Computed values

PET-OMat-S (machine-learned potential) predicts that AgSbS₂ (Pnma) has a cell volume per atom of 24.6 Å3/atom. Experiment gives AgSbS2 (C2/c) a volume of 23.17 Å³/atom (diffraction). MACE-MPA-0 (machine-learned potential) predicts that a neutral Ru-on-Pt antisite in Al₄PtCo₂Ru (R-3m) (32-atom host supercell, chemical potentials taken from the elemental phases) has an energy of formation of 0.37 eV. HSE06@PBE predicts that the (11-20) surface of CuPt-ordered In2PAs (R3m) (6.3 Å film) has a theoretical E_g of 1.12 eV. PET-OMAD-S (machine-learned potential) predicts that Al₄CuRu (P4/mmm) has a ΔH_f of -0.21 eV atom⁻¹. HISS predicts that Ga₆Se₅S (Cm) has a theoretical E_g of 2.27 eV. DFT-HSE06 predicts that a neutral Au-on-Ag antisite (site 3 of 3) in BiAg₃Au₄ (Pmma) (32-atom host supercell, chemical potentials taken from the elemental phases) (remark: doubtful: it includes the strain energy of another functional's geometry) has an energy of formation of 0.07 eV. revTPSS gives Na replacing Si (site 2 of 2) in Pd₂Si (P31m) (1 of 9 replaced) a N(E) within ~0.4 eV of E_F of 0.303 states/eV per atom. DFT-PBEsol predicts that Ti₂Sc₂Ge₂N (I4/mmm) (remark: without LO-TO splitting) has a highest Γ-point phonon frequency of 692 cm^-1.